| crystal | symmetry | theory | cell volume per atom [Å³/atom] | observed |
|---|---|---|---|---|
| LaAuS | #62 | r2SCAN+rVV10 | 25.4 | - |
| RbBiSiS<sub>4</sub> | #14 | r2SCAN+rVV10 | 26.2 | volume = 26.63 Å³/atom (153 K, diffraction) |
| Mn<sub>2</sub>MoO<sub>4</sub> | #15 | r2SCAN+U+rVV10 | 11.8 | - |
| Y<sub>2</sub>Co<sub>2</sub>Al | #71 | r²SCAN | 19.1 | - |
| MnPdAs | F-43m | r²SCAN | 17.7 | - |
| ErTl<sub>3</sub> | #221 | GGA-PBE | 27.0 | volume = 25.32 Å³/atom (diffraction) |
| LaOs<sub>2</sub>As<sub>2</sub> | #139 | r²SCAN | 19.4 | - |
| TlCd2AuTe3 | P63/mmc | r2SCAN+rVV10 | 32.2 | - |
| Pt<sub>2</sub>Al | #189 | r²SCAN | 15.1 | - |
| Ra2SnBr3Cl3 | P21/c | HSEsol | 31.1 | - |
| YGaAl | P-6m2 | r²SCAN | 21.4 | - |
| LiOsO<sub>3</sub> | #58 | r²SCAN | 9.8 | - |